Simulation summary

PET-OMat-S (machine-learned potential) gives Pb5 Si3 (space group #215) (remark: without LO-TO splitting) a highest phonon wavenumber at q = 0 (without LO–TO splitting) of 266 cm-1.
HSE06+D3 gives β-indium monoselenide (space group #194) (remark: without LO-TO splitting) a highest phonon wavenumber at q = 0 (without LO–TO splitting) of 230 cm-1. In experiments on it, the highest zone-centre phonon is 227 cm⁻¹ (micro-Raman at room temperature).
DFT-HSE06 predicts that Ba2Ca2SiGeS8 (space group Pm) (remark: without LO-TO splitting) has a highest phonon wavenumber at q = 0 (without LO–TO splitting) of 561 cm-1.
HISS gives MoSi2-type Ti₂Zn (remark: without LO-TO splitting) a highest phonon wavenumber at q = 0 (without LO–TO splitting) of 327 cm-1.
PET-MAD-S 1.6 (machine-learned potential) predicts that As2 B4 P1 Sb1 (space group #25) (remark: without LO-TO splitting) has a highest phonon wavenumber at q = 0 (without LO–TO splitting) of 743 cm-1.
DFT-PBEsol gives S1 Se1 Sn4 Te2 (space group #166) (at 1.5 GPa) (remark: without LO-TO splitting) a highest phonon wavenumber at q = 0 (without LO–TO splitting) of 194 cm-1.
DFT-r2SCAN predicts that Ag1 Cu1 Hg1 Se1 Si1 Te3 (space group #1) (remark: without LO-TO splitting) has a highest phonon wavenumber at q = 0 (without LO–TO splitting) of 377 cm-1.
MACE-MPA-0 (machine-learned potential) predicts that Y2CoPtB (space group P4/mmm) (+3% biaxial strain in the (110) plane, other dimensions held) (remark: without LO-TO splitting) has a highest phonon wavenumber at q = 0 (without LO–TO splitting) of 601 cm-1.
DFT-PBEsol predicts that NaRuF6 (space group R-3) (-1% biaxial strain in the (0001) plane) (remark: doubtful: it relaxed to a cell whose proportions differ from the given one's by over 8%; without LO-TO splitting) has a highest phonon wavenumber at q = 0 (without LO–TO splitting) of 652 cm-1.
DFT-r2SCAN predicts that nickel germanate (space group #227) (at 16 GPa) (remark: without LO-TO splitting) has a highest phonon wavenumber at q = 0 (without LO–TO splitting) of 810 cm-1.
N12 predicts that Al1 Cu1 Ti2 (space group #123) (on the lattice of Ti2AlAg) (remark: without LO-TO splitting) has a highest phonon wavenumber at q = 0 (without LO–TO splitting) of 338 cm-1.
DFT-r2SCAN gives MnPd3 (space group Pm-3m) (on the lattice of MnNi3) (remark: without LO-TO splitting) a highest phonon wavenumber at q = 0 (without LO–TO splitting) of 390 cm-1.
DFT-HSE06 gives rubidium tellurite (space group #150) (+1.5% biaxial strain in the (0001) plane) (remark: without LO-TO splitting) a highest phonon wavenumber at q = 0 (without LO–TO splitting) of 784 cm-1.
PET-OMat-S (machine-learned potential) gives iron(II) pyrophosphate (space group #12) (remark: doubtful: it relaxed to a cell whose proportions differ from the given one's by over 8%; without LO-TO splitting) a highest phonon wavenumber at q = 0 (without LO–TO splitting) of 1070 cm-1.
DFT-PBEsol predicts that Bi1 Ga2 In2 P3 (space group #35) (remark: without LO-TO splitting) has a highest phonon wavenumber at q = 0 (without LO–TO splitting) of 311 cm-1.
DFT-r2SCAN gives Cu1 In1 Mg1 S4 Zn1 (space group #82) (+6.75% shear strain between [001] and [110]) (remark: without LO-TO splitting) a highest phonon wavenumber at q = 0 (without LO–TO splitting) of 356 cm-1.
DFT-r2SCAN predicts that zinc silicate (space group #121) (remark: without LO-TO splitting) has a highest phonon wavenumber at q = 0 (without LO–TO splitting) of 912 cm-1.
DFT-PBEsol predicts that Sn3Si2 (space group Imm2) (remark: without LO-TO splitting) has a highest phonon wavenumber at q = 0 (without LO–TO splitting) of 376 cm-1.
DFT-PBEsol gives Al2 Ga2 P3 Sb1 (space group #5) (remark: without LO-TO splitting) a highest phonon wavenumber at q = 0 (without LO–TO splitting) of 430 cm-1.
DFT-PBEsol predicts that SrBi2ZrO6 (space group R3) (at 4 GPa) (remark: without LO-TO splitting) has a highest phonon wavenumber at q = 0 (without LO–TO splitting) of 623 cm-1.
DFT-HSE06 gives D03 triiron aluminide (+2% biaxial strain in the (001) plane) (remark: doubtful: the run may have ended in a false, metastable or unconverged electronic or spin state; without LO-TO splitting) a highest phonon wavenumber at q = 0 (without LO–TO splitting) of 343 cm-1.
DFT-PBEsol predicts that cubic disodium sulfide (remark: without LO-TO splitting) has a highest phonon wavenumber at q = 0 (without LO–TO splitting) of 206 cm-1.
DFT-PBEsol predicts that Cs4 Li4 Po1 Te3 (space group #107) (remark: without LO-TO splitting) has a highest phonon wavenumber at q = 0 (without LO–TO splitting) of 306 cm-1.
DFT-PBEsol gives Cd2 S1 Se2 Sn2 Te1 (space group #25) (remark: without LO-TO splitting) a highest phonon wavenumber at q = 0 (without LO–TO splitting) of 184 cm-1.